Computed values

Calculations on Ti2Sn2S5Se3 in P3m1 (on the lattice of Hf2Sn2S5Se3) with DFT (LDA) yield a calculated band gap of 0.19 eV. With mBJ, we obtain for ScAgV2O7 in C2, No. 5 a calculated band gap of 2.04 eV. Calculations on GaAl4P4As in R3m, No. 160 with DFT-HSE06 yield a calculated band gap of 2.10 eV. With DFT-HSE06, we obtain for Mg2Mn2S3Se in Cm (+3% uniaxial strain along [001]) a calculated band gap of 2.98 eV. With PBEsol+DMFT, we obtain for Mn7NiN2 in P4/mmm, No. 123 a calculated band gap of 0.00 eV. Calculations on PbSnCdSe3 in I4mm with PBEsol+SOC yield a calculated band gap of 0.00 eV. Calculations on rh-indium(III) oxide (ε_[1-100] = -4.5%, uniaxial) with DSH yield a calculated band gap of 3.51 eV. Experimentally, unstrained In2O3 (corundum (α), R-3c) has an optical gap of 3.7 eV. Calculations on tellurium dioxide in C2/c, No. 15 with DFT-PBEsol yield a calculated band gap of 2.53 eV. When TeO2 (P41212) is measured, the optical gap is 3.69 eV (from a Tauc plot for an indirect gap, at room temperature, by diffuse reflectance, on a powder).